Computed values

At the DFT (PBEsol) level, cubic CaHfIrZn (No. 216) shows a length of lattice vector a of 6.639 Å.
According to DFT (PBE), orthorhombic TaNb<sub>3</sub>Al<sub>12</sub> (No. 47) has a length of lattice vector a of 3.851 Å, a unit-cell edge length b of 7.705 Å and a unit-cell edge length c of 8.617 Å.
According to DFT (r2SCAN), LaY3Se4 (Pm-3m) has a length of lattice vector a of 5.857 Å.
According to DFT (PBEsol), NiCu2Al (F-43m) has a length of lattice vector a of 5.701 Å, a mass per unit volume of 7.627 g cm⁻³, an average distance from each atom to its closest neighbor of 2.469 Å and a min. internuclear distance of 2.469 Å.
At the DFT (PBEsol) level, tetragonal LiCs2SbCl6 (P4/mmm) shows a length of lattice vector a of 7.356 Å, a unit-cell edge length c of 5.269 Å, a mass per unit volume of 3.537 g cm⁻³, an average distance from each atom to its closest neighbor of 2.821 Å and a Li–neighbour distance averaged over the 6 closest atoms of 2.615 Å.
According to DFT (PBEsol), Zn2Cd3S4Te (I-4m2) has a length of lattice vector a of 4.068 Å and a unit-cell edge length c of 28.97 Å.
Experiment gives LiCu2Sn (P63/mmc) a = 4.303, c = 7.637 Å (ReB3 type superstructure, X-ray powder diffraction). At the DFT-LDA level, LiCu2Sn (P63/mmc) shows a length of lattice vector a of 4.207 Å, a unit-cell edge length c of 7.433 Å, a mass per unit volume of 7.366 g cm⁻³, an average distance from each atom to its closest neighbor of 2.453 Å and a min. internuclear distance of 2.385 Å.
At the r²SCAN+D3(BJ) level, monoclinic Sb<sub>4</sub>SeTe<sub>5</sub> (No. 12) shows a length of lattice vector a of 20.66 Å, a unit-cell edge length b of 4.234 Å, a unit-cell edge length c of 7.331 Å, a mass per unit volume of 6.280 g cm⁻³, an average distance from each atom to its closest neighbor of 2.999 Å and a lattice parameter β (conventional cell) of 96.72 deg.
Experiment gives Ca2Bi (I4/mmm) a = 4.72, c = 16.54 Å (diffraction). At the DFT (PBE) level, Ca2Bi (I4/mmm) shows a length of lattice vector a of 4.861 Å, a unit-cell edge length c of 17.01 Å, a mass per unit volume of 4.777 g cm⁻³, an average distance from each atom to its closest neighbor of 3.273 Å and a min. internuclear distance of 3.229 Å.
At the DFT (PBE) level, a freestanding sheet of MoSTe (at an in-plane biaxial strain of +1%) shows a length of lattice vector a of 3.399 Å and a vertical distance between the top and bottom atoms of 3.348 Å.
According to DFT (PBE), Cu substituting for Co in orthorhombic CoTe2 (Pnnm) (1 in 8) has a length of lattice vector a of 5.359 Å, a unit-cell edge length b of 6.348 Å, a unit-cell edge length c of 3.941 Å, an average distance from the dopant site to its 6 nearest neighbors of 2.696 Å and a volume change per atom of 1.650 %.
According to DFT (PBEsol), a (11-20) film of LiInS2 (about 8 Å thick (on the ordered crystal's own axes)) has a length of lattice vector a of 6.508 Å, a unit-cell edge length b of 7.006 Å, an average distance from each atom to its closest neighbor of 2.447 Å and a vertical distance between the top and bottom atoms of 6.420 Å.
In the lab, CaPd2Si2 (I4/mmm) shows a = 4.22, c = 9.77 Å. At the DFT (PBEsol) level, tetragonal CaPd<sub>2</sub>Si<sub>2</sub> (No. 139) shows a length of lattice vector a of 4.160 Å, a unit-cell edge length c of 9.863 Å, a mass per unit volume of 6.015 g cm⁻³, an average distance from each atom to its closest neighbor of 2.563 Å and a min. internuclear distance of 2.382 Å.
At the DFT (PBEsol) level, Ga on the Al site in w-AlN (sublattice concentration 1/18) shows a length of lattice vector a of 3.117 Å, a unit-cell edge length c of 4.997 Å, an average distance from the dopant site to its 4 nearest neighbors of 1.943 Å and a volume change per atom of 0.488 %.
At the DFT (PBE) level, orthorhombic TaNbN<sub>2</sub> (No. 44) shows a length of lattice vector a of 2.956 Å, a unit-cell edge length b of 5.782 Å, a unit-cell edge length c of 5.119 Å, a mass per unit volume of 11.46 g cm⁻³, an average distance from each atom to its closest neighbor of 2.235 Å and a min. internuclear distance of 2.234 Å.
At the DFT (PBE) level, monoclinic SnGe<sub>4</sub>STe<sub>4</sub> (No. 8) shows a length of lattice vector a of 7.688 Å, a unit-cell edge length b of 4.203 Å and a unit-cell edge length c of 17.23 Å.
According to DFT (PBE), As on the S site in cubic ReSTe (No. 216) (doped with 25% arsenic) has a length of lattice vector a of 10.20 Å, an average distance from the dopant site to its 3 nearest neighbors of 2.498 Å and a volume change per atom of 0.368 %.
At the DFT-LDA level, Fe on the Ga site (next to 1 As and 3 Sb) in trigonal InGa<sub>2</sub>SbAs<sub>2</sub> (No. 156) (sublattice concentration 1/8) shows a length of lattice vector a of 4.142 Å, a unit-cell edge length c of 10.25 Å, an average distance from the dopant site to its 4 nearest neighbors of 2.381 Å and a volume change per atom of -1.752 %.
According to PBE+D3(BJ), Si substituting for Al (site 3 of 4) in Al4TeSeS2 (P3m1) (1 in 16) has a length of lattice vector a of 3.727 Å, a unit-cell edge length c of 16.06 Å, an average distance from the dopant site to its 4 nearest neighbors of 2.339 Å and a volume change per atom of -0.688 %.
In experiments on HgSO4 (Pmn21), a = 6.572, b = 4.778, c = 4.812 Å (diffraction, on the paper's own axes) and the density is 6.5 g/cm³. According to DFT (PBEsol), HgSO4 (Pmn21) has a length of lattice vector a of 6.564 Å, a unit-cell edge length b of 4.820 Å, a unit-cell edge length c of 4.871 Å, a mass per unit volume of 6.392 g cm⁻³, an average distance from each atom to its closest neighbor of 1.612 Å and a min. internuclear distance of 1.481 Å.
According to rev-vdW-DF2, Al on the Ge site in trigonal Ge<sub>2</sub>As<sub>2</sub>Te<sub>5</sub> (No. 164) (sublattice concentration 1/8) has a length of lattice vector a of 4.141 Å, a unit-cell edge length c of 16.62 Å, an average distance from the dopant site to its 6 nearest neighbors of 2.888 Å and a volume change per atom of -0.684 %.
According to DFT (PBE), Zn on the Ni site in CaF2-type NiSi<sub>2</sub> (doped with 6.25% zinc) has a length of lattice vector a of 5.474 Å, an average distance from the dopant site to its 8 nearest neighbors of 2.481 Å and a volume change per atom of 1.714 %.
According to DFT (PBEsol), monoclinic InGaTe<sub>2</sub> (No. 6) has a length of lattice vector a of 7.308 Å, a unit-cell edge length b of 4.306 Å, a unit-cell edge length c of 10.24 Å and a lattice parameter β (conventional cell) of 90.59 deg.
According to DFT (PBEsol), Cu2Zn (I4/mmm) has a length of lattice vector a of 2.623 Å and a unit-cell edge length c of 10.40 Å.